BiCoMgK<sub>3</sub>O<sub>6</sub> in C2, #5 by AM05 → magnetic moment 0.2 μB/atom
FeRbS<sub>2</sub> in C2/c, #15, at the lattice parameters of RbFeSe<sub>2</sub> by r²SCAN+rVV10 → magnetic moment 0.0 μB/atom
OsFrF<sub>6</sub> in R-3m, #166, +1% biaxial strain parallel to (10-10) by r²SCAN+D3(BJ)-ATM → magnetic moment 0.4 μB/atom
L12-ordered Pt<sub>3</sub>Cr, -1.5% biaxial strain parallel to (001) by LAK → magnetic moment 0.8 μB/atom [experimental value: Pt3Cr (Pm-3m): net moment = 0.63 μB/atom (from the magnetisation, on an annealed alloy)]